DFT results

hcp zinc (space group P6_3/mmc) | r²SCAN+rVV10 | atomic volume 14.1 A^3/atom; vs experimental value: volume = 15.21 Å³/atom (diffraction)
Zn3P2S8 (space group P-4n2) | r²SCAN+D3 | atomic volume 20.9 A^3/atom; vs experimental value: volume = 21.31 Å³/atom (diffraction)
sodium iodide (NaI) (space group Fm-3m) | HSEsol | atomic volume 32.8 A^3/atom; vs experimental value: volume = 33.90 Å³/atom (diffraction)
Nb5Si3 (space group I4/mcm) | r²SCAN0 | atomic volume 15.8 A^3/atom; vs experimental value: volume = 16.03 Å³/atom (diffraction)
corundum-type titanium(III) oxide (space group R-3c) | revPBE | atomic volume 10.7 A^3/atom; vs experimental value: volume = 10.44 Å³/atom (diffraction)
lanthanum calcium oxyborate (Ca4LaO(BO3)3) (space group Cm) | revTPSS | atomic volume 13.0 A^3/atom; vs experimental value: volume = 13.01 Å³/atom (diffraction)
weissbergite (thallium antimony sulfide) | GGA-PBEsol | atomic volume 25.8 A^3/atom; vs experimental value: volume = 26.66 Å³/atom (diffraction)
delta-NbNi3 | revPBE+D3 | atomic volume 11.8 A^3/atom; vs experimental value: volume = 12.44 Å³/atom (diffraction)
KCu4AsS4 (space group P2_1) | GGA-PBE | atomic volume 20.0 A^3/atom; vs experimental value: volume = 19.65 Å³/atom (293 K, diffraction)
pseudobrookite magnesium dititanate | vdW-DF-cx | atomic volume 11.4 A^3/atom; vs experimental value: volume = 11.37 Å³/atom (diffraction)
Ba2EuSbO6 (space group Fm-3m) | RPBE | atomic volume 16.3 A^3/atom; vs experimental value: volume = 15.29 Å³/atom (diffraction)
Rh2VSn (space group I4/mmm) | GGA-PBEsol | atomic volume 14.8 A^3/atom; vs experimental value: volume = 15.04 Å³/atom (diffraction)
Na2Ti2Sb2O (space group I4/mmm) | AM05 | atomic volume 20.1 A^3/atom; vs experimental value: volume = 20.40 Å³/atom (diffraction)
KLuW2O8 (space group C2/c) | vdW-DF2 | atomic volume 13.9 A^3/atom; vs experimental value: volume = 12.85 Å³/atom (293 K, diffraction)
O3-LiVO2 | rVV10 | atomic volume 8.9 A^3/atom
Gd-211 (Gd211) | HSE06+D3 | atomic volume 13.7 A^3/atom; vs experimental value: volume = 14.16 Å³/atom (diffraction)
Ba2B6O9(OH)4 (space group P2_1) | r²SCAN | atomic volume 9.9 A^3/atom; vs experimental value: volume = 9.86 Å³/atom (296 K, diffraction)
gamma-indium monoselenide | revTPSS (remark: it relaxed far from the starting structure) | atomic volume 36.2 A^3/atom
Ba4Ag3Ge20 (space group Pm-3n) | MS2 | atomic volume 23.2 A^3/atom; vs experimental value: volume = 23.59 Å³/atom (diffraction)
EuCdGeSe4 (space group Ama2) | GGA-PBE | atomic volume 28.0 A^3/atom
B32 lithium aluminide | vdW-DF3-opt2 | atomic volume 15.8 A^3/atom
Tl2CdSnSe4 (space group I-42m) | r²SCAN+D4 | atomic volume 29.1 A^3/atom
Mo5Ge3 (space group P6_3/mcm) | BEEF-vdW | atomic volume 15.5 A^3/atom
PdPb2 (space group I4/mcm) | optB88-vdW | atomic volume 24.3 A^3/atom; vs experimental value: volume = 22.95 Å³/atom (diffraction)
orthorhombic tantalum(V) nitride | revPBE+D3 | atomic volume 12.7 A^3/atom; vs experimental value: volume = 12.73 Å³/atom (diffraction)
mercuric chloride (HgCl2) (space group Pnma) | B3LYP (remark: it relaxed far from the starting structure) | atomic volume 37.9 A^3/atom; vs experimental value: volume = 27.37 Å³/atom (diffraction)
chalcopyrite ZnSnP2 (space group I-42d) | PBE0 | atomic volume 22.7 A^3/atom
B2 LuIr (space group Pm-3m) | PBE0 | atomic volume 18.7 A^3/atom; vs experimental value: volume = 18.50 Å³/atom (diffraction)
francisite (BiCu3O2(SeO3)2Cl) | HSEsol | atomic volume 14.5 A^3/atom; vs experimental value: volume = 14.73 Å³/atom (diffraction)
mercury telluride (HgTe) (space group F-43m) | r²SCAN+D4 | atomic volume 35.0 A^3/atom; vs experimental value: volume = 34.01 Å³/atom (diffraction)
Fe3Al2Si4 (space group Cmcm) | BEEF-vdW | atomic volume 12.5 A^3/atom; vs experimental value: volume = 12.81 Å³/atom (293 K, diffraction)
monoclinic lithium carbonate | HSE | atomic volume 9.8 A^3/atom; vs experimental value: volume = 9.74 Å³/atom (diffraction)